orthorhombic tridymite (SiO2) [C2221] by DFT (PBEsol) -> computed minimum vertical band gap 6.035 eV [lab value: SiO2 (P42/mnm): optical gap = 8.75 eV (single crystal, 290 K, optical absorption threshold)]
cubic perovskite AlLaO$_{3}$, -1.5% uniaxial strain parallel to [111] by GW (G₀W₀@PBE) -> computed minimum vertical band gap 4.870 eV [lab value: unstrained AlLaO3 (R-3c): band gap = 5.6 eV (single crystal, optical measurement)]